Simulation summary

Calculations on cubic Ag3W (space group #221) with SevenNet-0 (machine-learned potential) yield a bulk modulus K of 117 GPa.
When ZnS (β (cubic)) is measured, the band gap is 3.6 eV (direct). Calculations on hexagonal ZnS (space group #186) with HSE06 yield a computed E_gap of 3.4 eV.
Calculations on wolframite-type TaGaO4 (space group #13) with SCAN+rVV10 yield a median ħω of optical transitions of 8.859 eV.
Calculations on MnFe3Co3Pt (space group P4mm) with PBEsol+DMFT (remark: not the ground state) yield a max. long-lived d moment (PM state) of 3.240 Bohr magnetons and a largest instantaneous d-shell magnetic moment of 3.484 Bohr magnetons.
Calculations on monoclinic SnPb3SeSTe2 (space group #6) (Pm chemical order, 20% hetero-pairs) with HSE06 yield a total energy minus that of the Pm configuration in which 40% of pairs are unlike of -0.720 meV per atom.
Measurements on C10H18Br2N4S2Sn (P-1) at ambient pressure find a volume of 11.75 Å³/atom (293 K, diffraction). With r2SCAN+D3(BJ)-ATM, we obtain for C10H18Br2N4S2Sn (space group P-1) (at 1.5 GPa) a mean atomic volume of 10 Å³ per atom.
Calculations on tetragonal AgPd5Se (space group #123) with HSE06 yield a mean atomic volume of 16 Å³ per atom.
With GAM, we obtain for trigonal Sr6SbP5 (space group #157) (lattice fixed to that of Ca6SbP5) a m_e* of 0.37 m0.
With LDA, we obtain for orthorhombic Co3Cr (space group #47) a density of electronic states g(E) within roughly 0.2 eV on either side of the Fermi level of 1.341 states/eV per atom, a mean magnitude of the group velocity on the Fermi surface of 2.527 10⁵ m/s, a spin polarisation in the vicinity of the Fermi level of -25.91 % and a largest atomic spin magnetic moment of 1.180 Bohr magnetons.
Calculations on MgGeP2 (space group I-42d) with MGGAC yield a directionally averaged hole effective mass (harmonic mean) of 0.372 m0 and a median ħω of optical transitions of 5.423 eV.
Experimentally, S (octahedral (orthorhombic), Fddd) has a density of 2.07 g/cm³ (273 K). Calculations on cyclodecasulfur (S) with rev-vdW-DF2 yield a unit-cell edge length a of 12.66 Å, a lattice parameter b of 10.15 Å, a length of lattice vector c of 8.171 Å, a density ρ of 2.131 g/cm^3, an average nearest-neighbour interatomic distance of 2.059 Å and an angle β between the conventional lattice vectors a and c of 107.9 degrees.
Calculations on rhombohedral SnIn2PbO6 (space group #148) with HSE06 yield a mean atomic volume of 16 Å³ per atom.